We ran HSE on a neutral missing As atom (site 7 of 7) in AlGa5InAs7 (R3m, #160) (42-atom simulation cell) and found that its calculated largest spacing between adjacent energy levels near the Fermi level is 0.239 eV and its calculated gap between the highest occupied and lowest unoccupied levels is 0.000 eV. We ran DFT-LDA on a neutral missing S atom in Cu3TeS3F (R3m, #160) (32-atom simulation cell) and found that its calculated largest spacing between adjacent energy levels near the Fermi level is 0.327 eV and its calculated gap between the highest occupied and lowest unoccupied levels is 0.327 eV. When In-site Fe in InCuTe2 (I-42d, #122) (1-in-8 replacement) is calculated with HISS (remark: doubtful: the moment doesn't fit the electron count, so bands are partly filled on this k-mesh), the calculated largest spacing between adjacent energy levels near the Fermi level is 1.257 eV, the calculated gap between the highest occupied and lowest unoccupied levels is 0.000 eV, the M_tot per cell is 3.25 μ_B and the largest local spin magnetic moment μ_spin is 3.607 μ_B. In experiments on undoped InCuTe2 (I-42d), the band gap is 1.06 eV. We ran GGA-PBEsol on Mg substituting for Au in Ra2AuInO4 (P4/mmm) (1 in 4) (remark: doubtful: the moment doesn't fit the electron count, so bands are partly filled on this k-mesh) and found that its calculated largest spacing between adjacent energy levels near the Fermi level is 0.892 eV and its calculated gap between the highest occupied and lowest unoccupied levels is 0.000 eV. We ran HSE on O-site N (4-fold site) in AgKCO3 (Ibca, #73) (1-in-12 replacement) and found that its calculated largest spacing between adjacent energy levels near the Fermi level is 2.425 eV, its calculated gap between the highest occupied and lowest unoccupied levels is 2.425 eV, its M_tot per cell is 1 μ_B and its largest local spin magnetic moment μ_spin is 0.438 μ_B. We ran vdW-DF-cx on Y substituting for Sc in ScGaAlN3 (Cmc21) (1 in 4) and found that its calculated largest spacing between adjacent energy levels near the Fermi level is 2.710 eV and its calculated gap between the highest occupied and lowest unoccupied levels is 2.710 eV. When a neutral Te-on-Pb antisite (next to 1 S, 3 Se and 2 Te) in Pb4SSe2Te (P2/m) (32-atom cell) is calculated with DD-r2SCANH (remark: doubtful: the cells may differ in a second way, such as a distortion that only some of them made, so their differences needn't come from the stated change), the calculated largest spacing between adjacent energy levels near the Fermi level is 0.530 eV and the calculated gap between the highest occupied and lowest unoccupied levels is 0.530 eV. When Mo4Se5Te3 (Cm, #8) is calculated with HSE06+D3(BJ), the calculated largest spacing between adjacent energy levels near the Fermi level is 1.159 eV and the calculated gap between the highest occupied and lowest unoccupied levels is 1.159 eV. When chalcopyrite CuAlS2 (I-42d) is calculated with HSE03, the calculated largest spacing between adjacent energy levels near the Fermi level is 2.950 eV and the calculated gap between the highest occupied and lowest unoccupied levels is 2.950 eV. In experiments on CuAlS2 (I-42d), the band gap is 3.49 eV (chalcopyrite). We ran HSE06+D3(BJ) on a neutral missing Sn atom (site 1 of 3) in Zn2Sn3MgO6 (Cm, #8) (24-atom simulation cell) and found that its calculated largest spacing between adjacent energy levels near the Fermi level is 1.597 eV and its calculated gap between the highest occupied and lowest unoccupied levels is 1.256 eV. When vanadium-site Cd in V2MgO5 (Cmcm, #63) (Cd doping level: 12.5%) is calculated with DD-RSH-CAM (remark: doubtful), the calculated largest spacing between adjacent energy levels near the Fermi level is 3.762 eV. When a neutral missing O atom in PdCaSeO6 (P312, #149) (27-atom simulation cell) is calculated with DSH, the calculated largest spacing between adjacent energy levels near the Fermi level is 3.474 eV and the calculated gap between the highest occupied and lowest unoccupied levels is 3.474 eV.